hexagonal MoN2Ti [P-6m2, No. 187]; LDA; volume 9.5 Å³ per atom
AuAgZn2 [Fm-3m], +0.8% biaxial strain in the (001) plane; SevenNet-l3i5 (machine-learned potential) (remark: without LO-TO splitting); top optical phonon 140 cm⁻¹
hexagonal ReS4W [P-6m2, No. 187], at 6 GPa; rev-vdW-DF2; change in volume -8.973 %
trigonal selenium [P3121, No. 152], +2% (0001) biaxial strain; r2SCAN+D3(BJ); mean electron mass 0.26 electron masses
Ga3AlO6 [Cm], +2% uniaxial strain along [001], other dimensions held; LDA; calculated band gap 2.51 eV [lab value: Al0.5Ga1.5O3 (alloy, monoclinic beta, C2/m): band gap 5.15 eV (film, XPS energy loss onset)]
rhombohedral AlGaN2 [R3m, No. 160], +2% (0001) biaxial strain; PET-MAD-S 1.6 (machine-learned potential); energy relative to the unstrained cell 12.72 meV/atom; mean in-plane stress, positive in tension 9.014 GPa
hexagonal nickel(II) selenide [P63/mmc, No. 194], -2% (0001) biaxial strain; PBE+rVV10L; density of states within about 0.2 eV of the Fermi level 0.604 states/eV per atom
CoAl [P-6m2]; PBE; volume 12.3 Å³ per atom